DFT results

With HSE06, we obtain for Te (tellurium) (space group R-3, #148) a calculated energy gap of 1.5 eV. As measured, Te (hexagonal, P3121) has a band gap of 0.34 eV.

Calculations on IrCo6 (space group R-3m, #166) with GAM yield a calculated energy gap of 0.0 eV.

Calculations on In5AlP2As4 (space group P4mm, #99) (uniaxial [110] strain of +2%, laterally clamped) with PBEsol yield a calculated energy gap of 0.0 eV.

With LDA, we obtain for C2HgN2O2 (space group Cmce, #64) (1.5 GPa) a calculated energy gap of 3.8 eV. Measurements on C2HgN2O2 (Cmce) at ambient pressure find an optical gap of 4.4 eV (optical measurement).